Calculations on ordered In0.4Al0.6N (R3m, no. 160) with r2SCAN yield a theoretical minimum direct band gap of 0.959 eV.
Calculations on chalcopyrite AgGaTe2 (biaxial ε_∥ = +1.5%, (001) plane) with WC yield a theoretical minimum direct band gap of 0.195 eV. Experimentally, unstrained AgGaTe2 (chalcopyrite, I-42d) has a band gap of 1.32 eV (298 K, direct).
With GW (G0W0@PBE), we obtain for the calcium titanium lead oxide CaTiPb2O6 (P4mm, no. 99) (biaxial ε_∥ = +0.75%, (001) plane) a theoretical minimum direct band gap of 2.427 eV.
With rSCAN, we obtain for the lanthanum nickel mercury oxide La2NiHgO6 (R-3, no. 148) a theoretical minimum direct band gap of 1.275 eV.
Calculations on the barium yttrium silver telluride BaYAgTe3 (Cmcm, no. 63) with r2SCAN yield a theoretical minimum direct band gap of 1.366 eV.
Calculations on ordered Ba3Mo0.5W0.5O6 (R-3, no. 148) with HSE06 yield a theoretical minimum direct band gap of 4.032 eV.
With B3LYP, we obtain for Hg3Zn3Se4Te2 (P3m1, no. 156) (+3% (0001) biaxial strain, out-of-plane dimension fixed) (remark: doubtful: the k-mesh, or the interpolation on it, may be too coarse) a theoretical minimum direct band gap of 0.389 eV.
Calculations on Ba2ZnAsSb (Cmc21, no. 36) (keeping the Sr2ZnAsSb lattice) with r2SCAN yield a theoretical minimum direct band gap of 0.778 eV.
With DSH, we obtain for VPO5 (C2/c) a theoretical minimum direct band gap of 2.805 eV.
Calculations on ordered Sc0.375Ga0.125Al0.5N (Cm, no. 8) (+2% (010) biaxial strain, out-of-plane dimension fixed) with r2SCAN+rVV10 yield a theoretical minimum direct band gap of 3.549 eV.
Calculations on C2H2N4O12 (P21/c) (-1.2% biaxial strain in the (010) plane) with HSE06+D3(BJ) yield a theoretical minimum direct band gap of 5.912 eV and a m_h* (harmonic average over directions) of 3.202 m_0.
With r2SCAN0, we obtain for ordered In0.25Ga0.75TlSe2 (P3m1, no. 156) (biaxial ε_∥ = +1%, (0001) plane) a theoretical minimum direct band gap of 0.941 eV.
Calculations on C6H10INPbS2 (P-1) with DD-PBE0 yield a theoretical minimum direct band gap of 4.711 eV.
Calculations on Cs2UO2Cl4 (C2/m, no. 12) (biaxial ε_∥ = +4.5%, (010) plane) with HSE06 yield a theoretical minimum direct band gap of 4.268 eV.
With HSE06, we obtain for wurtzite InSb (P63mc, no. 186) a theoretical minimum direct band gap of 0.297 eV. In the lab, InSb (F-43m) shows a band gap of 0.16 eV.
With PBEsol, we obtain for Mg4SSe3 (Amm2) (+2.4% biaxial strain in the (001) plane) a theoretical minimum direct band gap of 2.394 eV.
With HSE06+D3, we obtain for the barium indium oxide BaIn2O4 (R-3m, no. 166) (remark: doubtful: two programs disagree under rev-vdW-DF2) a theoretical minimum direct band gap of 2.719 eV. Experiment gives BaIn2O4 (monoclinic, P21/c) a band gap of 2.8 eV (powder, diffuse reflectance).
With r2SCAN0, we obtain for the copper magnesium chloride Cu2MgCl4 (Aem2, no. 39) (at 1 GPa) a theoretical minimum direct band gap of 3.933 eV.
Calculations on CsAgBr2 (P4/nmm) with HSE12s yield a theoretical minimum direct band gap of 3.742 eV and a m_h* (harmonic average over directions) of 0.911 m_0.
With HSE06, we obtain for β-Mg2SiO4 (at 10 GPa) a theoretical minimum direct band gap of 7.019 eV and a median energy of optical transitions of 15.21 eV. As measured, Mg2SiO4 (forsterite, Pnma) at ambient pressure has a band gap of 8.7 eV (300 K, normal-incidence specular reflectance).
Calculations on Cd2HgZnS4 (Cm) with HSE06 yield a theoretical minimum direct band gap of 1.717 eV.
With revPBE0, we obtain for ordered Mg0.5Zn0.5Se (Pmc21, no. 26) a theoretical minimum direct band gap of 3.707 eV.
With HSE06, we obtain for Sn6H18F2N2Pd (C2/m) a theoretical minimum direct band gap of 3.681 eV.
With mBJ, we obtain for YAuOSe (Cmme, no. 67) a theoretical minimum direct band gap of 1.115 eV.
With DD-r2SCANH, we obtain for ordered Mg0.5Zn1.5PbTe3 (Pmm2, no. 25) (keeping the MgCd2Zn3Te6 lattice) a theoretical minimum direct band gap of 1.582 eV.
With LDA, we obtain for Cd5ZnS2Te4 (Cm, no. 8) (+3% (001) biaxial strain, out-of-plane dimension fixed) a theoretical minimum direct band gap of 0.216 eV.
Calculations on SO3 (P21/c, no. 14) with GLLB-SC yield a theoretical minimum direct band gap of 8.964 eV.
With GW (G0W0@PBE), we obtain for the scandium gallium aluminum oxide ScGaAl2O6 (P-3m1, no. 164) (uniaxial strain ∥ [0001]: +1.5%) a theoretical minimum direct band gap of 5.447 eV.
With HLE17, we obtain for C10H8As3O6V (C2, no. 5) a theoretical minimum direct band gap of 1.931 eV.
With r2SCAN0, we obtain for AlSiO3 (P-31m) a theoretical minimum direct band gap of 8.335 eV.
With DD-RSH-CAM, we obtain for CSe2 (P42/mnm, no. 136) (at 4 GPa) a theoretical minimum direct band gap of 2.615 eV.
Calculations on Ca5O4Se (C2/m, no. 12) with GW (G0W0@r2SCAN) yield a theoretical minimum direct band gap of 3.570 eV.